Q: What does r2SCAN+rVV10, without spin-orbit coupling, over all directions give for monoclinic Na3Mg2SbO6 (No. 12)?
A: The effective mass of electrons is 0.42 m_e.

Q: What does DFT (r2SCAN) give for tetragonal MgGaAlTe4 (No. 82)?
A: The effective mass of electrons is 0.41 m_e.

Q: What does HSE06 with spin-orbit coupling where it matters, over all directions give for orthorhombic Bi3SbO7 (No. 63) (carriers: both)?
A: The effective mass of electrons is 1.83 m_e.

Task: estimate the HSE06 with spin-orbit coupling where it matters, over all directions result for BaAg2SiS4 (I222).
Answer: effective mass of electrons 0.29 m_e

Q: What does r2SCAN, without spin-orbit coupling, over all directions give for orthorhombic Ca2Ge (No. 62)?
A: The effective mass of electrons is 0.31 m_e.

Q: What does DFT (r2SCAN) give for orthorhombic PbB2Se4 (No. 53)?
A: The effective mass of electrons is 0.31 m_e.

Task: estimate the HSE06 with spin-orbit coupling where it matters, over all directions result for chalcopyrite CdSiAs2.
Answer: effective mass of electrons 0.09 m_e

Q: What does r2SCAN, without spin-orbit coupling, over all directions give for wurtzite InP?
A: The effective mass of electrons is 0.09 m_e.
Measurements on InP (P63mc) find an electron mass of 0.078 m_e (nanostructure, along c, magneto-photoluminescence up to 29 T).